compound & space group & case & functional & remark & result & experimental value \\
\hline
MgZnGa2 & Pnma & - & isotropic Eliashberg theory in r2SCAN & - & T_c (iso. Eliashberg, r2SCAN) 0.7 K & - \\
CdBe2Te3 & Cc & - & hybrid DFT (HSE06) & - & calculated band gap 2.7 eV & - \\
PdSeO4 & C2/c & temperature: 300 & hybrid DFT (HSE06) & - & lattice thermal conductivity along the c axis at 300 K (BTE, HSE06) 7.55 W/mK & - \\
Ca5Bi2Sb2 & Cmce & - & r2SCAN+rVV10 & - & V/N 31 Å³/atom & - \\
CuNbO3F & P-1 & - & r2SCAN+U & - & density ρ 5.35 g/cm³; energy relative to competing phases 40 meV per atom & - \\
BaCaTi2O6 & I4mm & - & hybrid DFT (HSE06) & - & formation enthalpy -3.2 eV per atom & - \\
LaHfSbO6 & P312 & - & r2SCANh & - & V/N 14 Å³/atom & - \\
Ga5As3Se3 & Cm & - & DFT (r2SCAN) & - & modulus of rigidity (G) 34 GPa; elastic modulus 84 GPa & - \\
Ba2Au7In12 & P-6 & - & DFT (r2SCAN) & - & ω_p,mid/ω_p,max (principal values) 0.67; solar absorptance of a flat surface 25 %; T_vis (daylight, 10 nm thick film) 22 %; −ε′/ε″ (633 nm) 0.89; R(633 nm) 73 %; difference in %R between polarizations (λ = 633 nm) 0 points & - \\
TlBiS2 & R-3m & - & BSE on r2SCAN & - & X-ray linear dichroism (XLD) at the sulfur K edge 0.07 Mb; E_CBM − E_peak for the first S K-edge XANES peak (BSE) -1.6 eV & - \\
BaTiF6 & Fm-3m & - & r2SCAN+U+rVV10 & - & calculated lowest direct bandgap 5.63 eV & - \\
InGaSnO5 & P2/m & - & hybrid DFT (HSE06) & - & calculated lowest direct bandgap 3.29 eV; density ρ 6.22 g/cm³; energy relative to competing phases 9 meV per atom & - \\
purple plague (AuAl2) & - & - & revTPSS & - & calculated band gap 0.0 eV & band gap = 0 eV (a metal, no gap) \\
Sb3Te2 & P-3m1 & - & r2SCAN+rVV10 & - & bulk modulus B 36 GPa & - \\
orthorhombic CrVO4 & Cmcm & temperature: 300 & Boltzmann equation in PET-OMat, on a structure that the potential relaxed and DFT didn't & without scattering by spins & orientationally averaged κ_ph at T = 300 K from the BTE with MLIP force constants 22.51 W/mK; lattice contribution to the thermal conductivity at 300 K, maximum over all directions (Boltzmann transport, machine-learnt potential) 24.30 W/mK; Boltzmann-transport lattice thermal conductivity κ_l along the poorest-conducting direction at 300 K from a machine-learned force field 20.53 W/mK; MLIP-based Boltzmann-transport lattice thermal conductivity anisotropy (highest/lowest direction) at 300 K 1.18; isotopically pure mean κ_L at 300 K (MLIP, BTE) 22.63 W/mK; phonon thermal conductivity along a at 300 K from the BTE with MLIP force constants 24.30 W/mK & - \\
GaAlN2 & P3m1 & - & DFT (r2SCAN) & - & electronic dielectric permittivity ε_el (r2SCAN meta-GGA) 4.77 & Al0.5Ga0.5N (alloy, P63mc): electronic permittivity = 4.4 (film, in the basal plane, infrared ellipsometry) \\
(130)-oriented Ti3Si surface & P42/n & - & DFT (PBEsol) & - & electron work function 3.9 eV & - \\
Pd4SnSb3 & Imm2 & - & DFT (r2SCAN) & - & Allen-Dynes logarithmic average frequency ω_ln calculated with the r2SCAN functional 9.0 meV; London magnetic penetration depth of the defect-free crystal from r2SCAN 41 nm; clean-limit coherence length (r2SCAN) 1733 nm; electron–phonon coupling constant times mean square phonon energy in r2SCAN 62 meV² & - \\
Zr4RhSi & I422 & spin-orbit: if heavy & DFT (r2SCAN) & - & ρ(300 K) for 8 nm × 8 nm wire (r2SCAN, SOC-corrected where applicable) 48.4 uOhm cm & - \\
NbFeB & P-62m & - & r2SCAN, by a search for non-collinear orders & - & M_tot (noncollinear) 0.00 μB per formula unit & - \\
CaNb3O6 & Immm & - & r2SCAN+rVV10 & - & V/N 12 Å³/atom & - \\
defect chalcopyrite ZnAl2Se4 & - & - & hybrid DFT (HSE06) & - & hole Fermi surface complexity factor (HSE06) 1.8; minimum effective mass of holes over all directions at the HSE06 level 1.07 m₀; HSE06 hole effective mass along the heaviest direction 1.13 m₀; HSE06 minimum direct VB1–VB2 splitting near the VBM 0.01 eV; assured HSE06 complexity factor for holes 1.8; assured DOS mass m_d* for holes from HSE06 1.65 m₀ & - \\
luzonite-type InGa3N4 & - & - & hybrid DFT (HSE06) & - & calculated lowest direct bandgap 2.14 eV & InGa3N4 (alloy, P63mc): band gap = 2.55 eV (film, 105 nm, 295 K, optical transmission) \\
In4Se3S & R3m & - & hybrid DFT (HSE06) & - & calculated band gap 1.3 eV & - \\
In3GaO6 & R-3 & - & perturbation theory (r2SCAN) & - & optical dielectric constant (AMSET input) 4.2 & - \\
O3-type NaCrO2 & - & - & DFT (r2SCAN) & - & density ρ 4.39 g/cm³; energy relative to competing phases -150 meV per atom; energy of cohesion 4.85 eV per atom & - \\
CaGeO3 & Pbca & - & a learned potential, harmonic, on a structure that the potential relaxed and DFT didn't & - & frequency of the softest zone-centre optic mode with a machine-learning interatomic potential (negative when imaginary) 45 cm-1; MLIP highest zone-center phonon frequency without the non-analytical correction 922 cm-1; MLIP-predicted frequency of the softest cell-doubling mode (negative for an unstable mode) 26 cm-1; largest imaginary phonon frequency from a machine-learning potential (given as negative, 0 if none) 0 cm-1; highest phonon wavenumber calculated with a machine-learning force field 925 cm-1; average vibrational frequency calculated with a machine-learned force field 387 cm-1 & - \\
Sn2O3 & R-3 & - & rev-vdW-DF2 & - & V/N 17 Å³/atom & - \\
NaZn2GaTe4 & I-42m & (102) surface & r2SCAN+rVV10 & - & surface energy 0.3 J m-2 & - \\
alpha-Bi2Se3 & - & - & hybrid DFT (HSE06) & - & calculated band gap 0.9 eV & band gap = 0.3 eV (298 K) \\
Cd2TeS & P-4m2 & - & r2SCAN+rVV10 & - & formation enthalpy -0.6 eV per atom & - \\
CaLaMgSbO6 & Pc & - & r2SCANh & - & formation enthalpy -2.9 eV per atom & - \\